Crystal, Space group, Case, expt., Functional, Result
chalcopyrite GaCuS2, -, -, volume 18.72 Å³/atom (diffraction), DFT (r2SCAN), volume 19 Å³ per atom
PbCsF3, R3m, -, -, hybrid DFT (HSE06), theoretical band gap 6.3 eV
LaPtSn, P-62m, -, LaPtSn (Pnma): volume 23.63 Å³/atom (diffraction), DFT (r2SCAN), volume 24 Å³ per atom
TiZrBa2O6, Amm2, -, -, DD-r2SCANH with spin-orbit coupling, excess of the least direct gap over the band gap by DD-r2SCANH 0.36 eV
MgNaCl3, R3c, -, -, r2SCAN+rVV10, "lowest optical vibration at Γ 92 cm⁻¹; highest vibration at Γ, with the longitudinal shift 353 cm⁻¹; mean frequency of the polar vibrations 170 cm⁻¹"
CuTlS, P4/nmm, -, -, "r2SCAN+rVV10, averaged at 300 K", mean hole mass 0.59 mₑ
Rh2B, Pnma, -, -, DFT (r2SCAN), formation energy -0.2 eV per atom
Be2TiB2, P-3m1, -, -, isotropic Eliashberg theory in r2SCAN, superconducting temperature by isotropic Eliashberg theory in r2SCAN 6.7 K
AlLiH4, I-4, -, -, r2SCAN+rVV10, theoretical least direct gap 6.08 eV
Ra2LaTaO6, I4/m, -, -, DFT (r2SCAN), density 8.60 g/cm³; energy above competing phases -46 meV/atom; cohesive energy 6.51 eV/atom
Pt2GaAl3, Pn-3m, -, -, r2SCAN+rVV10, volume 17 Å³ per atom
NaK2PO4, I-4, -, -, hybrid DFT (HSE06), theoretical band gap 6.0 eV
Be2Pd2Ge, I4/mmm, -, -, DFT (r2SCAN), volume 13 Å³ per atom
Hg6PF9Te4, P3m1, -, -, DFT (r2SCAN), magnetic moment 0.0 μB per atom
TiNa2TeO6, R3, -, -, hybrid DFT (HSE06), "electronic permittivity 3.32; lowest optical vibration at Γ 159 cm⁻¹; highest vibration at Γ, with the longitudinal shift 765 cm⁻¹"
RuFe2Ge, F-43m, -, -, DFT (r2SCAN), root-mean-square Fermi velocity 4.53 10⁵ m/s; excess of the majority spin's squared plasma frequency over the minority's 9.1 eV²
RuMoGe, F-43m, -, -, DFT (r2SCAN), density 8.94 g/cm³; energy above competing phases 50 meV/atom; cohesive energy 5.42 eV/atom
Zn2Sr2I, P-6m2, -, -, r2SCAN+rVV10, density 4.69 g/cm³; cohesive energy 2.54 eV/atom
β-GaS, P6_3/mmc, -, -, r2SCAN+rVV10, "hole mass in the heaviest direction 2.49 mₑ; holes' distance to the next band at their edge 1.39 eV; electrons' least distance to the next band, among the states near their edge 0.23 eV; holes' least distance to the next band, among the states near their edge 1.01 eV; mean hole mass within the layers 2.49 mₑ"
PdGeO3, Pmma, -, -, "r2SCAN, of the electrons alone", birefringence 0.309; refractive index 2.170
CuGe2P2, I41/amd, compare: mixture, -, RPBE against the same mixture, energy in RPBE above the mixture of its competing phases 45 meV per atom
Th2Ac2O6Te, P4/nmm, -, -, DFT (r2SCAN), formation energy -3.7 eV per atom
Pb2SbTe, P4/nmm, -, -, DFT (r2SCAN), volume 33 Å³ per atom
CsCl-type HgCa, Pm-3m, -, -, DFT (PBEsol), magnetic moment 0.0 μB per atom